Fe3Ge(0001) surface (P6_3/mmc, no. 194), film thickness 4.0 Å by DFT (LDA) -> surface energy γ 2.00 J/m²
LaYGeI2 (R3m, no. 160), freestanding sheet, thickness 1 layer by DFT (LDA) (remark: doubtful) -> valence band maximum below the vacuum level 5.02 eV
Sr3Sc2S6 (I4/mmm, no. 139) by PET-MAD-S 1.6 (machine-learned potential) -> isotropic shear modulus μ (Hill approximation) 21.71 GPa, Young's modulus (Voigt–Reuss–Hill average) 57.34 GPa, elastic stiffness coefficient c11 85.08 GPa, elastic stiffness coefficient c12 49.10 GPa, elastic stiffness coefficient c13 28.68 GPa, elastic stiffness coefficient c33 96.52 GPa
SiGeO4 (C2221), (110) surface, 10.0 Å film by DFT-PBE (remark: doubtful: the cells may differ in a second way, such as a distortion that only some of them made, so their differences needn't come from the stated change) -> electron affinity (EA) 4.44 eV
SbVC2 (R3m, no. 160), neutral vanadium antisite on the Sb site, supercell size: 28 atoms, reference: pure elements by DFT (LDA) (remark: doubtful: it includes the strain energy of another functional's geometry) -> formation energy E_f -1.02 eV
Si5C (C2/m, no. 12), neutral vacant Si site (site 3 of 5), 24-atom host supercell by DFT-PBE -> D(E) averaged from about 0.4 eV below to about 0.4 eV above EF 0.225 states/eV per atom
ordered ZnS0.875Te0.125 (P3m1, no. 156), Ga-on-Zn substitution (site 6 of 8), 4.17% Ga doping by DFT-PBEsol -> lattice parameter a 3.865 Å, unit cell dimension c 25.24 Å, mean dopant–neighbour distance over the 4 closest atoms 2.456 Å, per-atom volume change ΔV/V0 0.878 %
NbMoSe2S2 (P-6m2), Bi substituting for S, 25% Bi by r2SCAN+D3(BJ)-ATM -> D(E) averaged from about 0.4 eV below to about 0.4 eV above EF 0.515 states/eV per atom
zinc blende BeS(110) surface (F-43m, no. 216), film thickness 10.3 Å by DFT-PBE -> surface energy γ 0.62 J/m²
In2SeS (Cm) by PET-OMAD-S+D3(BJ) (machine-learned potential) -> formation energy per atom -0.51 eV atom⁻¹
ordered Mg0.875Cd0.125S0.5Te0.25Se0.25 (Pm, no. 6) by DFT-PBEsol -> volume per atom 26.1 Å^3/atom
ZnS, (110)-cut slab, ~10 Å thick, outermost S replaced by Se by HSEsol -> calculated lowest direct band-gap energy E_dir 3.179 eV
PtPdS4 (P2/m, no. 10), freestanding sheet, 2-layer-thick film by PBE+D3(BJ) -> energy of cleavage 0.67 J/m²
SiSb2O7 (P6_3/m, no. 176) by HSEsol -> calculated energy gap 3.67 eV
Sc5InN6 (C2/m), (100) surface, 9.5 Å film by DFT-PBEsol -> surface energy γ 2.78 J/m²
Y2HfGeO7 (Cm, no. 8) by HSE06@PBE -> calculated energy gap 6.07 eV
ScGaN2 (P3m1), (11-20) surface, 10.1 Å film by DFT-HSE06 -> calculated lowest direct band-gap energy E_dir 3.002 eV
layered hexagonal AlN (P63/mmc), Ga substituting for Al, 1 in 16 by DFT-PBE (remark: doubtful: it includes the strain energy of another functional's geometry) -> energy of substitution 2.37 eV
Be24HfMn (C2/m, no. 12), neutral vacant Be site (site 1 of 10), supercell size: 26 atoms, reference: pure elements by DFT-PBE -> formation energy E_f 2.10 eV
LiGa3(111) surface (Pm-3m, no. 221), film thickness 7.0 Å by DFT-PBE -> surface energy γ 0.49 J/m²
Al2B4N3P3 (Cm, no. 8) by PBE+D4 (remark: doubtful: it includes the strain energy of another functional's geometry) -> formation energy per atom -0.55 eV atom⁻¹
NiFe(11-20) surface (R-3m, no. 166), film thickness 6.2 Å by DFT-PBE -> net spin moment 1.76 μB/atom
ordered InP0.5As0.5(11-20) surface (P3m1, no. 156), film thickness 8.6 Å by DFT-PBE -> mean nearest-neighbour distance 2.572 Å, height difference between the highest and lowest nuclei in the film 7.093 Å, closest atom–atom distance 2.522 Å
α-PbO2-type GeO2 (Pbcn, no. 60) by DFT-PBEsol -> volume per atom 9.2 Å^3/atom [experimental value: GeO2 (P42/mnm): volume 9.20 Å³/atom (diffraction)]
FeSb2(001) surface (Pnnm, no. 58), film thickness 4.7 Å by DFT-PBEsol -> D(E) averaged from about 0.2 eV below to about 0.2 eV above EF 0.744 states/eV per atom, spin polarization near the Fermi level -47.83 %, largest local magnetic moment (spin contribution) 1.934 μ_B
Ni2PAsS2(001) surface (P2_1, no. 4), film thickness 11.3 Å by PET-OMat-S (machine-learned potential) -> surface energy γ 0.42 J/m²
ordered GaSe0.25S0.75 (Cm, no. 8) by r2SCAN+rVV10 -> mh* (harmonic average over directions) 0.411 m_e
Co2GaAl2 (P3m1, no. 156) by DFT-PBEsol -> D(E) averaged from about 0.4 eV below to about 0.4 eV above EF 0.726 states/eV per atom
Ag3Cu2AuIn2 (Pmm2, no. 25) by PW91 (remark: doubtful: it includes the strain energy of another functional's geometry) -> formation energy per atom 0.12 eV atom⁻¹
CaCd2As2 (P-3m1), (11-20) surface, 8.7 Å film by DFT-PBEsol -> mean nearest-neighbour distance 2.721 Å, height difference between the highest and lowest nuclei in the film 6.896 Å, closest atom–atom distance 2.654 Å
ordered W0.5Mo0.5Se0.5Te1.5 (P3m1, no. 156), neutral interstitial O, supercell size: 24 atoms, reference: pure elements by DFT-PBE (remark: doubtful: it includes the strain energy of another functional's geometry) -> formation energy E_f 1.19 eV
Mn3Sn(0001) surface (P6_3/mmc, no. 194), film thickness 8.6 Å by DFT-PBE -> vacuum work function 4.39 eV